1. GaAlN2, (100) film, about 10 Å thick ({11-20} on the underlying hexagonal axes), with Sb for the outermost Al: HSE06@PBE calculated min. direct gap 3.389 eV
2. In2SbAs [Cm], (010) surface, 20.1 Å film: LDA calculated min. direct gap 0.270 eV; vs lab value: InAs0.50Sb0.50 (alloy, zinc blende, F-43m): band gap 0.11 eV (film, 5 K, magneto-infrared transmission)
3. Ge1 Si1 Sn1 [P3m1], (11-20) face, 4.2 Å film with H-terminated surfaces: r2SCAN+rVV10 calculated min. direct gap 2.203 eV
4. TiSiO4 (titanium orthosilicate) [Cmmm], (010) face, 9.4 Å thick layer: HSE03 calculated min. direct gap 1.782 eV
5. ordered Sn0.5Ge0.5 [R-3m], (0001) face, 7.1 Å film with H-terminated surfaces: PBEsol (remark: doubtful: the gap is so narrow that the bands may be crossed or inverted) calculated min. direct gap 0.127 eV
6. NaBiS2 (sodium bismuth disulfide) [R-3m], (11-20) face, 4.0 Å thick layer: HSE06@PBE calculated min. direct gap 3.316 eV; vs lab value: NaBiS2 (alloy, Fm-3m): band gap 1.4 eV (nanostructure, optical absorption)
7. 1T-stannic selenide, 2D slab, 5-layer: HSE06@PBE calculated min. direct gap 1.444 eV; vs lab value: bulk SnSe2 (CdI2 type (C6), P-3m1): smallest direct gap 1.62 eV (direct transition, optical absorption)
8. Al1 Ga3 In2 N6 [P31m], (10-10) face, 14.8 Å thick layer: HSE06@PBE calculated min. direct gap 2.404 eV
9. ordered Mg0.5Zn0.5O [R-3m], (11-20) face, 6.0 Å thick layer: PBE calculated min. direct gap 1.070 eV; vs lab value: Mg0.5Zn0.5O (alloy, P63mc): band gap 4.5 eV (film)
10. zincblende aluminium arsenide [F-43m], (110) face, 8.0 Å thick layer: HSE06 calculated min. direct gap 2.347 eV; vs lab value: bulk AlAs (zinc blende, F-43m): smallest direct gap 3.03 eV (300 K)
11. GaAl2Sb3 [P3m1], (11-20) surface, 4.3 Å film: WC calculated min. direct gap 1.444 eV
12. ZrGeO4 [I-4m2], (100) surface, 3.9 Å film: HSEsol calculated min. direct gap 4.848 eV
13. Ta2O5 (tantalum(V) oxide) [Cmmm]: HSE06@PBE calculated min. direct gap 4.520 eV; vs lab value: Ta2O5 (Amm2): band gap 4.0 eV (powder, diffuse reflectance)
14. zinc-blende InP [F-43m], (110) surface, 8.3 Å film: PBEsol calculated min. direct gap 1.279 eV; vs lab value: bulk InP (F-43m): band gap 1.3 eV (300 K)
15. Al1 In1 S3 [R3c], (11-20) face, 9.4 Å thick layer: PBEsol calculated min. direct gap 1.354 eV
16. ordered HfSnSe1.5S2.5 [Cm], 2D slab, 1L: HSEsol calculated min. direct gap 0.774 eV
17. AlInN2 [R-3m]: WC calculated min. direct gap 2.427 eV; vs lab value: Al0.5In0.5N (alloy, wurtzite, P63mc): optical gap 2.56 eV (film, sputtered on sapphire, degenerate n-type 10^20-10^21 cm-3, Burstein-Moss shifted)
18. B3AlP2As2 [Cm], (010) surface, 6.8 Å film: LDA calculated min. direct gap 0.704 eV
19. BaS2 [Cmmm], (100) surface, 4.3 Å film: PBEsol+D3 calculated min. direct gap 1.727 eV
20. CuPt-ordered AlGaAs2 [R3m], (11-20) surface, 4.0 Å film: PBEsol calculated min. direct gap 1.828 eV
21. wurtzite GaP [P63mc], (10-10) surface, 13.4 Å film: revPBE+D3 calculated min. direct gap 1.647 eV; vs lab value: GaP (P63mc): band gap 2.19 eV (nanostructure, film, 10 K, photoluminescence excitation)
22. ordered Sb2Se0.5S0.5Te2 [Pm]: r2SCAN+rVV10 calculated min. direct gap 0.388 eV
23. K3P [P63/mmc], (0001) surface, 9.7 Å film: PBEsol calculated min. direct gap 0.607 eV
24. HgTe (mercury(II) telluride) [F-43m], (110) face, 9.2 Å thick layer: HSEsol calculated min. direct gap 1.213 eV; vs lab value: bulk HgTe (F-43m): band gap 0 eV (a semimetal, at an unstated temperature)
25. SnO2 (tin(IV) oxide) [P3_221], (0001) face, 10.6 Å thick layer: PBE calculated min. direct gap 1.814 eV; vs lab value: bulk SnO2 (P42/mnm): band gap 3.5 eV (approximate)
26. rutile titanium(IV) oxide, (101) face, 12.5 Å thick layer: r2SCAN calculated min. direct gap 2.314 eV; vs lab value: bulk TiO2 (rutile, P42/mnm): smallest direct gap 3.2 eV
27. 3R-MoSSe [R3m], 2D slab, 3-layer: revTPSS calculated min. direct gap 0.332 eV
28. HfSnS4 [Imma]: HSE06@PBE calculated min. direct gap 1.080 eV
29. Ge1 N4 Si2 [P2_1/m], (010) face, 5.9 Å thick layer: LDA calculated min. direct gap 1.667 eV
30. CuI (cuprous iodide) [P3m1], 2D slab, 2-layer: HSE06 calculated min. direct gap 3.168 eV; vs lab value: bulk CuI (F-43m): band gap 3.12 eV
31. Ba1 S3 Se1 [P2_1/m], (100) face, 16.3 Å thick layer: HSE06@PBE calculated min. direct gap 2.072 eV
32. H1 Li4 P1 [I4_1/a], (001) face, 9.0 Å thick layer: HSE06@PBE calculated min. direct gap 2.367 eV